{"formula": "EuMnSbF", "sg": "Pmmn", "case": "P = 4.5 GPa", "xc": "HSE06", "magnetic moment [μB/atom]": 0.00}
{"formula": "NdGeBi", "sg": "Cmcm", "xc": "PBEsol", "magnetic moment [μB/atom]": 1.10}
{"formula": "Co2RuSi2", "sg": "I4/mmm", "case": "biaxially strained by +2% in the (001) plane", "xc": "LDA", "magnetic moment [μB/atom]": 0.07}
{"formula": "InFeF6", "sg": "P-1", "case": "under uniaxial strain of -1.5% in the [11-20] direction, other dimensions fixed", "xc": "r2SCAN+rVV10", "magnetic moment [μB/atom]": 0.00}
{"formula": "YCo2Zn", "sg": "R3m", "xc": "vdW-DF2", "magnetic moment [μB/atom]": 0.54}
{"formula": "VFeRhPt", "sg": "Pmmm", "case": "+1% [001] uniaxial strain", "xc": "PBEsol", "remark": "doubtful", "magnetic moment [μB/atom]": 0.43}
{"formula": "MnCu2Al", "sg": "Fm-3m", "case": "lattice parameters set to MnNi2Al values", "expt.": "unstrained MnCu2Al (Heusler, Fm-3m): saturation moment per atom 1 μB", "xc": "PBEsol", "magnetic moment [μB/atom]": 0.83}
{"formula": "CoNiCu10", "sg": "C2/m", "xc": "LDA", "magnetic moment [μB/atom]": 0.10}
{"formula": "PdRuF6", "sg": "R-3", "case": "biaxially strained by +0.5% in the (0001) plane", "xc": "HSE06", "magnetic moment [μB/atom]": 0.50}
{"formula": "MnGaGe", "sg": "P4/nmm", "case": "-2.4% [100] uniaxial strain", "expt.": "unstrained MnGaGe (P4/nmm): saturation moment per atom 0.5533 μB (4.2 K, saturation magnetization)", "xc": "HSE06", "magnetic moment [μB/atom]": 1.25}
{"formula": "MgVO3", "sg": "Cmcm", "xc": "SCAN+rVV10", "magnetic moment [μB/atom]": 0.20}
{"formula": "Au4Ni3", "sg": "I4/mmm", "xc": "PBEsol", "magnetic moment [μB/atom]": 0.13}